Simulation summary

| Crystal | Space group | Functional | Remark | Result | experimental value |
|---|---|---|---|---|---|
| orthorhombic YSi(111)/L10 MnPt(110) interface | - | r2SCAN+rVV10 | - | work of separation per unit area 2.96 J/m²; shortest interfacial contact distance 2.42 Å; contact potential across the interface -0.946 eV | - |
| Ba2TiO4 | No. 145 | a learned potential, on a structure that the potential relaxed and DFT didn't | - | volume after relaxation with a machine-learning interatomic potential instead of DFT 18.32 A^3/atom; MLIP formation energy (MLIP-relaxed structure, no DFT relaxation) -3.227 eV per atom; MLIP energy above competing phases (MLIP-relaxed structure, no DFT relaxation) 96 meV/atom | Ba2TiO4 (P21/c): volume 17.65 Å³/atom (diffraction), formation enthalpy -2243 kJ/mol (298 K) |
| fcc Pt(110)/cubic CsPbCl3(100), fit 4 | - | r2SCAN+rVV10 with HSE06 band edges | this method failed a lab check: a barrier's change between two metals on one substrate | hole barrier height 0.231 eV | - |
| Mo(110) deposited on Sc2Si2O7(111) | - | r2SCAN+rVV10 | this method failed a lab check: a work of adhesion's change between two substrates | interface separation energy 1.73 J/m²; interfacial work of adhesion (bounded above by 2γ of the metal) 1.73 J/m²; contact angle 119 deg | - |
| Al0.75In0.25N/Ga0.375Al0.625N, (10−10) orientation, at the in-plane lattice constant of GaN | - | HSE06 + SOC | this method failed a lab check: barrier for holes | valence band lineup (Al0.75In0.25N measured from Ga0.375Al0.625N) 0.145 eV | - |
| Re(0001) deposited on CaSnO3(001) | - | r2SCAN+rVV10 with HSE06 band edges | - | electron barrier height 0.422 eV | - |
| ZnInNS | No. 33 | r²SCAN | - | average volume per atom 17.5 A^3/atom | - |
| P42/nmc ZrO2(001) on Fd-3m Gd2Ti2O7(100) | - | r2SCAN+rVV10 with HSE06 band edges | 4f levels left out | valence band lineup (ZrO2 measured from Gd2Ti2O7) 0.600 eV; conduction band lineup (ZrO2 measured from Gd2Ti2O7) 1.80 eV | - |
| Fm-3m BaS(100) on R-3m CuInO2(01-12) | - | r2SCAN+rVV10 | - | work of separation per unit area 0.763 J/m²; shortest interfacial contact distance 2.62 Å; interface dipole Δ -1.19 eV | - |
| rutile IrO2(100)/hcp Er(0001) interface | - | r2SCAN+rVV10 | - | work of separation per unit area 6.67 J/m²; shortest interfacial contact distance 2.05 Å; contact potential across the interface 2.70 eV | - |
| HfTi3Fe4Sb4 | P-43m | r²SCAN | - | magnetic moment per atom 0.33 Bohr magnetons per atom | - |
| orthorhombic CaTiO3(001)/pyrochlore La2Zr2O7(110) interface, fit 2 | - | r2SCAN+rVV10 | - | work of separation per unit area 0.972 J/m²; shortest interfacial contact distance 2.05 Å; interface dipole Δ 0.555 eV | - |
| bcc Mo(110)/trigonal SiO2(10-10) | - | r2SCAN+rVV10 with HSE06 band edges | this method failed a lab check: a barrier's change between two metals on one substrate | electron barrier height 3.46 eV; hole barrier height 4.41 eV | Mo on SiO2 (amorphous): Schottky barrier for electrons 3.4 eV (film, 300 K, photoelectric threshold, metal into oxide, internal photoemission) |
| I41/amd Mo2N(001) on Pnma SrZrO3(010) | - | r2SCAN+rVV10 | - | shortest interfacial contact distance 2.14 Å; interface dipole Δ 0.944 eV | - |
| β-PbF2(111) covered by cubic SrF2(111) | - | r2SCAN+rVV10 with HSE06 band edges | - | valence band lineup (SrF2 measured from PbF2) -2.15 eV; conduction band lineup (SrF2 measured from PbF2) 1.50 eV | - |
| TlPbBiMg3In2O12 | No. 146 | HSE06 | - | calculated smallest valence-to-conduction band separation at the same k-point 2.12 eV; calculated band gap in the presence of spin-orbit coupling 2.09 eV | - |